Simulation summary

PBE+D3(BJ) gives the (11-20) surface plane of Cd2AsCl (space group #160) (film thickness 6.6 Å) an ionization potential of 5.31 eV.
DFT-r2SCAN predicts that the (010) surface plane of Na3In2CoO6 (sodium indium cobalt oxide) (space group #12) (film thickness 9.4 Å) has an ionization potential of 4.09 eV.
PBE+D3(BJ) predicts that the (010) surface plane of Hg5SeTe4 (space group #8) (film thickness 4.6 Å) has an ionization potential of 4.79 eV.
DFT (LDA) predicts that a sheet of 1T-HfS2 (space group P-3m1) (2 layers) has an ionization potential of 6.47 eV.
r²SCAN+rVV10 gives a sheet of CdTeMoO6 (space group P-421m) (1 layer) an ionization potential of 8.31 eV.
PBE+D3(BJ) predicts that a 2D sheet of MgH4ZnO4 (space group #10) (1 layer thick) has an ionization potential of 3.85 eV.
DFT-PBEsol predicts that the (11-20) surface plane of Cd2SSe (space group #156) (film thickness 8.4 Å) has an ionization potential of 5.98 eV.
DFT-PBE predicts that the (11-20) surface of InGaPSb (space group R3m) (8.6 Å film) has an ionization potential of 4.80 eV.
DFT-PBEsol gives the (11-20) surface plane of SbBN2 (space group #160) (film thickness 7.2 Å) (remark: doubtful: the cells may differ in a second way, such as a distortion that only some of them made, so their differences needn't come from the stated change) an ionization potential of 4.43 eV.
DFT-PBE gives the (010) surface plane of Al6AsP2Sb3 (space group #8) (film thickness 18.6 Å) an ionization potential of 4.58 eV.
RPBE gives the (10-10) surface plane of AlIn2Ga3As6 (aluminum indium gallium arsenide) (space group #157) (film thickness 18.4 Å) an ionization potential of 4.66 eV.
rev-vdW-DF2 predicts that a 2D sheet of ZrHf3SeS7 has an ionization potential of 6.46 eV.
DFT-PBE gives the (111) surface of diamond cubic Si (space group Fd-3m) (19.0 Å film, hydrogen-capped) an ionization potential of 4.73 eV.
PBE0 gives the (001) surface of PbCl2-type ThS2 (space group Pnma) (4.3 Å film) an ionization potential of 7.88 eV.
DFT-PBE gives the (11-20) surface plane of AlIn2P2As (space group #156) (film thickness 6.2 Å) an ionization potential of 5.29 eV.
DFT (LDA) gives a 2D sheet of Ti4S4TeSe3 (remark: doubtful) an ionization potential of 5.78 eV.
PBE+D3(BJ) predicts that the (010) surface plane of Al4P3As (space group #8) (film thickness 3.9 Å) has an ionization potential of 5.92 eV.
PBE+D3 predicts that the (100) surface plane of Ga2PSb (space group #31) (film thickness 8.3 Å) has an ionization potential of 5.05 eV.
DFT-r2SCAN predicts that the (001) surface plane of diamond-cubic Ge (space group #227) (7.1-Å-thick slab passivated with hydrogen) has an ionization potential of 5.11 eV.
DFT-PBEsol gives the (11-20) surface of Ga2NP (space group R3m) (3.5 Å film) an ionization potential of 5.74 eV.
DFT-PBEsol gives the (11-20) surface of Pb2SSe (space group R-3m) (4.2 Å film) an ionization potential of 4.83 eV.
PBE+D4 predicts that the (110) surface of chalcopyrite CuInSe2 (space group I-42d) (4.2 Å film) has an ionization potential of 5.24 eV. When CuInSe2 (I-42d) is measured, the ionisation energy is 5.65 eV (single crystal, (011) face, photoelectron spectroscopy).
PBE+D3 predicts that a 2D sheet of epsilon-GaSe (1 layer thick) has an ionization potential of 5.89 eV. Experimentally, GaSe (P-6m2) has an ionisation energy of 5.4 eV (ultraviolet photoemission in ultrahigh vacuum).
DFT-HSE06 predicts that a (100) surface slab of GeTe (film thickness ~12 Å) (remark: doubtful: this k-mesh is coarse for a metal) has an ionization potential of 4.32 eV.
PBE+D3(BJ) predicts that the (100) surface plane of CdBaSbF (space group #129) (film thickness 7.0 Å) has an ionization potential of 3.23 eV.
revPBE predicts that the (110) surface plane of rock-salt CaTe (space group #225) (film thickness 6.7 Å) has an ionization potential of 3.81 eV.
DFT-r2SCAN gives the (001) surface of cotunnite-type SrH2 (space group Pnma) (18.0 Å film) an ionization potential of 4.57 eV.
DFT-PBEsol gives the (001) surface plane of CdSnO3 (cadmium tin oxide) (space group #12) (film thickness 14.4 Å) an ionization potential of 7.26 eV.
HSE06@PBE gives the (0001) surface plane of corundum-type Lu2S3 (film thickness 12.0 Å) an ionization potential of 7.86 eV.
DFT-PBEsol gives the (11-20) surface plane of HgMgSeTe (space group #156) (film thickness 4.4 Å) an ionization potential of 5.82 eV.
DFT-r2SCAN predicts that the (110) surface of LiF (space group Fm-3m) (21.3 Å film) has an ionization potential of 7.57 eV. In experiments on LiF (Fm-3m), the ionisation energy is 12 eV (approximate value, top of F 2p valence band).
DFT-r2SCAN predicts that a 2D sheet of YLuCl6 (yttrium lutetium chloride) has an ionization potential of 8.69 eV.